Simulation summary

Within GGA-PBE, a (110)-oriented surface of theta-Al₂O₃ (11.4 Å film) is found to have a calculated smallest direct gap of 3.338 eV. As measured, bulk Al2O3 (R-3c) has a band gap of 8.8 eV.
Within r²SCAN, intermetallic TaNb₂Co₈Ni in Pmm2 (remark: doubtful) is found to have a density of states within about 0.4 eV of the Fermi level of 0.505 states/eV per atom and a spin polarisation near the Fermi level of -70.05 %.
Within GGA-PBEsol, a neutral Hf vacancy (site 2 of 2) in Hf4WC5 in R-3m (30-atom cell) is found to have a density of states within about 0.4 eV of the Fermi level of 0.377 states/eV per atom.
Within CHGNet 0.3.0 (machine-learned potential), ordered Mg₀.₅Zn₀.₅O in Pmc2₁ is found to have a volume of 12 Å³ per atom.
A freestanding sheet of rucklidgeite (PbBi₂Te₄) in R3̄m (1 layer) was studied in HSE, where its ionization energy equals 5.7 eV.
A sheet of Pd5AlI2 in I4/mmm (1 layer) was studied in PBE+D3(BJ), where its cleavage energy equals 0.6 J/m².
Within PBE0@PBE, GaAl₂P₂N in Imm2 is found to have a calculated band gap of 2.2 eV.
Within GGA-PBE, Sb substituting for S (site 3 of 4) in 8H-ZnS in P63mc (1 in 24) is found to have a lattice constant a of 3.864 Å, a lattice constant c of 25.43 Å, a mean distance from the doped site to its 4 nearest neighbours of 2.578 Å and a change in volume per atom of 1.857 %.
A slab cut parallel to the (112̄0) plane of molybdenum nitride (MoN) (about 9 Å thick, with Nb for the outermost Mo) was studied in GGA-PBE, where its calculated band gap equals 0.0 eV.
zinc-blende AlAs in F-43m was studied in GGA-PBE, where its bulk modulus equals 67 GPa. When it is measured, the bulk modulus is 74 GPa (X-ray diffraction in a diamond anvil cell).
Within GGA-PBEsol, HfZr2N3 in P-3m1 is found to have a density of states within about 0.2 eV of the Fermi level of 0.304 states/eV per atom.
Within GGA-PBE, a (11-20) film of TaC (about 8 Å thick) (remark: doubtful) is found to have a density of states within about 0.2 eV of the Fermi level of 0.367 states/eV per atom.
Within GGA-PBE, a (100)-oriented surface of tungsten ruthenium oxide (WRuO₄) in Cmmm (13.6 Å film) is found to have a surface energy of 1.2 J/m².
The (001) surface of PtGa in P213 (9.9 Å film) was studied in GGA-PBEsol, where its density of states within about 0.2 eV of the Fermi level equals 0.319 states/eV per atom.
Within PET-OMat-S+D3(BJ) (machine-learned potential), ordered Ga₀.₅In₀.₅As₀.₃₇₅P₀.₁₂₅Sb₀.₅ in P3m1 is found to have a formation energy of -0.1 eV per atom.
lanthanum aluminum oxide (La₃AlO₆) in Cmc2₁ was studied in r²SCAN, where its electron effective mass equals 1.27 electron masses.
Within LDA, Ag_{Li} (site 1 of 2) in ordered LiGa₀.₅Al₀.₅O₂ in C222₁ (1 in 8) is found to have a calculated widest gap near the Fermi level of 2.418 eV and a calculated gap between filled and empty levels of 2.418 eV.
Within LDA, PtSiCSn in R3m is found to have a density of states within about 0.4 eV of the Fermi level of 0.321 states/eV per atom.
Within MS2, TiSi₂O₆ in C2 (remark: doubtful: it includes the strain energy of another functional's geometry) is found to have a formation energy of -2.8 eV per atom.
Within GGA-PBEsol, neutral V_{Si} in AlNbCSi in R3m (28-atom cell, from the pure elements) is found to have a formation energy of 1.9 eV.
Within PBE+D3, zinc tin oxide (ZnSnO₃) in C2/m is found to have a formation energy of -1.6 eV per atom.
Fe substituting for Cr (next to 1 C) in Nb2Cr2CN in P4mm (1 in 8) was studied in GGA-PBE, where its density of states within about 0.4 eV of the Fermi level equals 0.503 states/eV per atom, its spin polarisation near the Fermi level equals 4.95 %, its net spin moment of the cell equals 1.41 μB and its largest spin moment on one atom equals 1.176 μB.
A (112̄0)-oriented surface of ordered Hg₀.₂₅Cd₀.₅Zn₀.₂₅O in P3m1 (5.2 Å film) was studied in GGA-PBEsol, where its mean distance to the nearest neighbour equals 1.999 Å, its distance between the film's outermost nuclei equals 3.565 Å and its shortest distance between two atoms equals 1.833 Å.
Within r²SCAN, a (001)-oriented surface of scheelite-type HfGeO₄ (10.6 Å film) is found to have an electron affinity of 3.9 eV.
A (010)-oriented surface of BiSbSTe₂ in Cm (4.2 Å film) was studied in GGA-PBEsol, where its surface energy equals 0.3 J/m².
bcc Fe in Im-3m was studied in GGA-PBE, where its lattice constant a equals 2.843 Å, its density equals 8.073 g/cm³, its mean distance to the nearest neighbour equals 2.462 Å and its shortest distance between two atoms equals 2.462 Å. In experiments on Fe (Im-3m), a = 2.932 Å (bcc, high-temperature, above 1394 C) and the density is 7.87 g/cm³ (α).
Within GGA-PBEsol, intermetallic BeFeNi₂ in P4/mmm is found to have a density of states within about 0.2 eV of the Fermi level of 0.544 states/eV per atom, a mean Fermi velocity of 4.071 10⁵ m/s, a spin polarisation near the Fermi level of -25.04 % and a largest spin moment on one atom of 2.589 μB.
Within LDA, a (010)-oriented surface of potassium palladium oxide (K₂PdO₂) in Immm (5.3 Å film) is found to have an ionization energy of 1.9 eV.
Within LDA, a (010)-oriented surface of orthorhombic Cd₂SnO₄ (5.0 Å film) is found to have a calculated band gap of 0.9 eV.
Within r²SCAN, neutral V_{Se} (site 5 of 5) in ordered Mg₀.₂Cd₀.₂Zn₀.₆Se in Imm2 (30-atom cell) is found to have a mean outward shift of the defect site's first shell of neighbours of -0.056 Å and a largest shift of a host atom of 0.800 Å.
In₆Se₅S in P1 was studied in r2SCAN+D3(BJ), where its lattice constant a equals 4.000 Å, its lattice constant b equals 8.705 Å and its lattice constant c equals 10.57 Å.
Within GGA-PBE, a (100)-oriented surface of matlockite (PbFCl) in P4/nmm (6.1 Å film) is found to have an electron affinity of 3.1 eV.